Q: What does GGA-PBEsol give for an α-As₂Te₃(100) slab (space group C2/m, monoclinic) (7.0 Å film)?
A: The VBM depth below vacuum is 4.87 eV.

Task: estimate the GGA-PBEsol result for a neutral vacant Ta site (Va_Ta) in Ta₂NbN₃ (space group R32, rhombohedral) (24-atom cell) (remark: doubtful).
Answer: total spin moment ms of the cell 1.01 Bohr magnetons

Q: What does rVV10 give for Sn₂AsPCl₂ (space group Pm, monoclinic)?
A: The mean atomic volume is 30.1 Å³ per atom.

Task: estimate the DFT-LDA result for a sheet of Zn2PbGeO4 (remark: doubtful).
Answer: VBM depth below vacuum 4.56 eV

Q: What does GGA-PBEsol give for PbSi₂GeSn₂ (space group P3m1, trigonal)?
A: The volumetric mass density is 5.597 g cm⁻³, the average nearest-neighbor distance is 2.630 Å, the lattice constant a is 4.308 Å, the length of lattice vector c is 10.59 Å, the mean bond length at the Si site for 4-fold coordination is 2.628 Å and the mean bond length at the Pb site for 4-fold coordination is 2.676 Å.

Q: What does r²SCAN+D3(BJ) give for an Al₃NPSb(010) slab (space group Cm, monoclinic) (5.4 Å film) (remark: doubtful: it includes the strain energy of another functional's geometry)?
A: The surface energy per unit area is 0.91 J m⁻².

Q: What does GGA-PBEsol give for an ordered In₀.₅Ga₀.₅Sb₀.₅As₀.₅(112̄0) slab (space group R3m, rhombohedral) (6.5 Å film)?
A: The VBM depth below vacuum is 4.78 eV.

Task: estimate the PBE+D3(BJ) result for Hf3Zr2S5Te5 (space group P3m1).
Answer: formation enthalpy -1.25 eV per atom

Q: What does GGA-PBEsol give for a neutral vacant O site (Va_O) (5-fold site) in orthorhombic perovskite KNbO₃ (30-atom cell) (remark: doubtful: it relaxed to a cell whose proportions differ from the given one's by over 8%)?
A: The total spin moment ms of the cell is 0.579 Bohr magnetons and the largest local magnetic moment (spin contribution) is 0.089 Bohr magnetons.

Task: estimate the HSE03 result for the (100) surface of Hg2MgS2Se (space group I-4m2) (6.3 Å film).
Answer: calculated direct gap Eg,dir 1.712 eV

Task: estimate the GGA-PBE result for zinc-blende GaN (space group F4̄3m, cubic).
Answer: calculated band-gap energy 1.56 eV
In the lab, GaN (F-43m) shows a band gap of 3.23 eV (cubic, 300 K).

Q: What does DFT-LDA give for a HfTi₅N₆(100) slab (space group C2/m, monoclinic) (4.5 Å film)?
A: The average nearest-neighbor distance is 1.992 Å, the distance between the top and bottom atomic planes of the slab is 3.030 Å and the minimum atomic pair distance r_min is 1.942 Å.

Q: What does MACE-MPA-0+D3(BJ) (machine-learned potential) give for HfGeO₄ (space group Cmmm, orthorhombic)?
A: The mean atomic volume is 11.0 Å³ per atom.
In the lab, HfGeO4 (I41/a) shows a volume of 10.34 Å³/atom (diffraction).

Q: What does GGA-PBE give for CaMg2 (space group P63/mmc)?
A: The mean atomic volume is 28.3 Å³ per atom.
Experiment gives it a volume of 28.62 Å³/atom (diffraction).

Q: What does r²SCAN+D3(BJ) give for HfBr₄ (space group P2/c, monoclinic)?
A: The volumetric mass density is 5.159 g cm⁻³, the average nearest-neighbor distance is 2.524 Å, the lattice constant a is 6.674 Å, the unit-cell parameter b is 7.778 Å, the length of lattice vector c is 6.517 Å and the β (conventional cell) is 108.6 deg.
In the lab, HfBr4 (cubic, Pa-3) shows a density of 4.9 g/cm³ (298 K).

Q: What does GGA-PBEsol give for Ti2Ta2NbVC6 (space group Amm2)?
A: The DOS near EF (about ±0.4 eV) is 0.381 states/eV per atom and the TiTaNbC₃–TiTaVC₃ mixing energy (I4mm endmembers as reference) is 6.261 meV per atom.